## Pb2Sn4S3Se3 (space group Pm), -0.5% uniaxial strain parallel to [001]
DFT (LDA) results
volume: 24.8 Å³/atom

## Co5AgCu2 (space group Pm), +1.6% biaxial strain in the (100) plane
DFT-PBE results
volume: 12.3 Å³/atom

## CrMoC2 (space group R-3m), biaxial ε∥ = +1%, (0001) plane
DFT-PBE results
calculated Eg: 0.00 eV

## HfTiSi2 (space group Pmc21), -1% biaxial strain in the (001) plane
DFT-PBE results
average DOS within approximately ±0.2 eV of the Fermi level: 0.280 states/eV per atom
E_strain: 2.892 meV per atom
mean in-plane stress σ∥ (positive = tensile): -2.818 GPa

## Pd2NCl (space group P-4m2)
DFT (LDA) results
polycrystalline shear modulus in the Voigt-Reuss-Hill approximation: 18.64 GPa
isotropic Young's modulus in the Voigt–Reuss–Hill (VRH) scheme: 53.48 GPa
elastic stiffness coefficient c11: 201.4 GPa
elastic stiffness coefficient c12: 62.12 GPa
elastic stiffness coefficient c13: 114.9 GPa
elastic stiffness coefficient c33: 282.0 GPa

## TiSiO4 (space group Cmmm), using the GeSiO4 cell parameters
HSE03 results
calculated Eg^dir: 2.368 eV

## TiCoGe2Si2 (space group R3m)
MACE-MPA-0 (machine-learned potential) results
softest optical mode frequency at q = 0 (negative if unstable): 136.1 1/cm

## Na3LiBrCl3 (space group Ima2)
DFT (r2SCAN) results
remark: doubtful: it includes the strain energy of another functional's geometry
ΔE relative to the R3m configuration: 0.833 meV per atom

## OsMnCoSi (space group F-43m)
DFT-PBEsol results
elastic stiffness coefficient c12: 226.0 GPa
elastic stiffness coefficient c44: 142.8 GPa
maximum local spin moment: 2.749 μ_B
Poisson's ratio νH in the Hill approximation: 0.326
longitudinal acoustic velocity (polycrystalline average): 5.985 km s⁻¹
transverse elastic wave velocity in the polycrystal: 3.038 km s⁻¹

## ordered GeS0.75Se1.25 (space group C2)
DFT (r2SCAN) results
electron effective mass: 1.16 m_e

## ordered W0.25Mo0.75N (space group P6_3mc), biaxial ε∥ = +1%, (0001) plane
DFT (LDA) results
calculated Eg: 0.00 eV

## VNb2TaC4 (space group R3m), +0.5% uniaxial strain parallel to [0001]
DFT (r2SCAN) results
average DOS within approximately ±0.2 eV of the Fermi level: 0.387 states/eV per atom

## VW3Ge4Si4 (space group Imm2)
DFT-PBEsol results
volume: 14.0 Å³/atom

## Al3PAs2 (space group P3m1), +2.4% biaxial strain in the (0001) plane, other dimensions held
hybrid DFT (HSE06) results
calculated Eg^dir: 2.579 eV

## Ga2AlAs3 (space group Imm2)
GW (G₀W₀@PBEsol) results
calculated Eg: 1.68 eV

## 1T-TiSe2, biaxial ε∥ = -2.4%, (0001) plane
r2SCAN+rVV10 results
remark: without LO-TO splitting
ω_max(Γ): 323 1/cm

## MnO (space group R-3m), biaxial ε∥ = -0.5%, (0001) plane
DFT-PBEsol results
reciprocal of the direction-averaged inverse hole effective mass: 0.695 m_e
maximum local spin moment: 4.262 μ_B
E_strain: 0.504 meV per atom
mean in-plane stress σ∥ (positive = tensile): -1.373 GPa
observed: unstrained MnO (NaCl type, rhombohedrally distorted, R-3m): ordered moment = 4.7 μB (for Mn)

## In8NAs4Sb3 (space group P3m1)
DFT-PBEsol results
calculated density: 5.753 g/cc
mean nearest-neighbour (NN) spacing: 2.596 Å
a-axis length: 4.316 Å
unit cell dimension c: 28.58 Å
average distance from the In site to its first coordination shell: 2.651 Å

## Au3In2Ag (space group C2/m)
PET-OMat-S (machine-learned potential) results
softest optical mode frequency at q = 0 (negative if unstable): -27.85 1/cm

## NaLiAl2Se4 (space group C222_1)
BLYP results
remark: doubtful: it includes the strain energy of another functional's geometry
heat of formation: -1.19 eV per atom

## TaTiV2O8 (space group Cm), biaxial ε∥ = -3%, (001) plane
DFT-PBE results
maximum local spin moment: 1.540 μ_B

## body-centered cubic V
DFT-PBE results
bulk modulus B: 182 GPa
observed: bulk modulus = 162 GPa

## Cu2AsBr (space group P3m1)
DFT-PBEsol results
average DOS within approximately ±0.2 eV of the Fermi level: 0.327 states/eV per atom
mean Fermi speed: 5.359 10⁵ m/s

## MoSSe, ultrathin sheet, uniaxial strain of -0.75% in the sheet plane, transverse to the shortest primitive vector
HSE06@PBE results
calculated Eg: 2.28 eV

## MoCo2Si6 (space group P-3m1), at 5 gigapascals
RPBE+SOC results
average DOS within approximately ±0.2 eV of the Fermi level: 0.352 states/eV per atom

## In3AlP3As (space group Amm2)
PET-OMAD-S (machine-learned potential) results
volume: 24.7 Å³/atom

## Al4PAs3 (space group R3m), +1.5% biaxial strain in the (0001) plane
DFT (LDA) results
E_strain: 5.387 meV per atom
mean in-plane stress σ∥ (positive = tensile): 2.535 GPa

## Sr2TiRuO6 (space group I4/m), +3% uniaxial strain parallel to [001]
SevenNet-0 (machine-learned potential) results
volume: 12.5 Å³/atom

## HfMo4N5 (space group C2/m)
DFT-PBEsol results
calculated density: 10.16 g/cc
mean nearest-neighbour (NN) spacing: 2.107 Å
a-axis length: 10.36 Å
unit-cell edge length b: 3.113 Å
unit cell dimension c: 7.275 Å
angle between the a and c axes of the conventional cell: 118.2 degrees

## NaSb (space group P2_1/c), biaxial ε∥ = -2.4%, (100) plane
PET-MAD-S 1.6+D3(BJ) (machine-learned potential) results
E_strain: 6.004 meV per atom
mean in-plane stress σ∥ (positive = tensile): -1.467 GPa

## Ga3AlN3P (space group Cm)
DFT-PBEsol results
heat of formation: -0.52 eV per atom

## γ-TiCu (space group P4/nmm)
DFT-PBEsol results
volume: 13.9 Å³/atom
observed: volume = 14.22 Å³/atom (diffraction)